formula, symmetry, theory, result, experimental value
C7H13FeNO9, P-1, r²SCAN+U+rVV10 shifted to the HSE06 gap, refractive index at 589 nm for light polarized at 10° to a 1.48; index of refraction at 589 nm for light polarized 28° from the c-axis 1.66; refractive index at 589 nm for light polarized at 27° to b 2.25, -
NiCoSe4, C2/m, r²SCAN+rVV10, total magnetic moment per atom 0.00 μB/atom, -
MgZnGa, P-6m2, r²SCAN, mean atomic volume 17.4 Å³/atom, -
MoAl5, P6322, r²SCAN, R(450 nm) 56 %; R(550 nm) 58 %; R(633 nm) 56 %; R(650 nm) 55 %, -
TiAl5, P6_322, r²SCAN, "L* 82; CIE a* 2; CIELAB b* (+ yellow, − blue) 1; CIELAB chroma 2", -
CrPdAl2, P4/mmm, r²SCAN, mean Bader charge on chromium atoms -0.23 e; mean Bader charge on palladium atoms -2.03 e; mean Bader charge on aluminum atoms 1.13 e, -
Ba2MgGa4Ge3, P-4m2, r²SCAN, real part of the relative permittivity at 633 nm -0.41; Im(ε) at 633 nm 23, -
Ag2Au3, I4/mmm, r²SCAN, 400–700 nm absorption cross section per volume of a sphere in water in the small-particle limit 36 μm²/μm³; 700–1350 nm absorption cross section per volume of a sphere in water in the small-particle limit 0.77 μm²/μm³, -
zircon-type lutetium phosphate, -, r²SCAN, rate of change of the band gap with pressure 52.5 meV/GPa; calculated volume deformation potential of the band gap a_V -8.30 eV; calculated rate of change of the minimum vertical gap with the natural logarithm of volume -8.30 eV; bulk modulus 158 GPa, "bulk modulus 184 GPa (powder, high-pressure X-ray diffraction)"
KCdCrCl6, P-31c, r²SCAN+U+rVV10, K 3p orbital occupancy per atom 6.0; DOS-weighted average of E − E_VBM over occupied K 3p states -11.22 eV; Cd 4d orbital occupancy per atom 10; DOS-weighted average of E − E_VBM over occupied Cd 4d states -6.44 eV; Cr 3d orbital occupancy per atom 4.4; DOS-weighted average of E − E_VBM over occupied Cr 3d states -1.83 eV, -
Sr2CaO3, Fddd, r²SCAN, elastic stiffness C11 185 GPa; elastic stiffness C12 52.0 GPa; elastic stiffness C13 61.3 GPa; elastic stiffness C22 195 GPa; elastic stiffness C23 53.2 GPa; elastic stiffness C33 182 GPa, -
Sc3Mg5, Im-3m, r²SCAN, bare conduction-electron plasma energy E_p 2.95 eV; energy of the lowest plasmon mode 11.77 eV; negative of the ratio of the real to the imaginary part of the permittivity at 633 nm 0.59; total solar absorptance of an opaque surface 38 %; luminous transmittance of a 10 nm thick film 35 %; absorptive part ε_2 of the interband dielectric function averaged from 800 to 2500 nm 42, -
GeH2I2, C2/m, r²SCAN+rVV10, mean Bader charge on germanium atoms 0.75 e; mean Bader charge on hydrogen atoms -0.01 e; mean Bader charge on iodine atoms -0.37 e, -
CaCrO(PO4), C2/c, r²SCAN+U, mean atomic volume 11.2 Å³/atom, -
LaZr3F15, R3m, r²SCAN, mean La Bader volume 16.4 Å3; mean Zr Bader volume 9.7 Å3; mean F Bader volume 14.8 Å3, -
Y4SnGeTe2, I-4m2, r²SCAN+rVV10, density of states at the Fermi energy including spin-orbit interaction 0.13 per eV per atom, -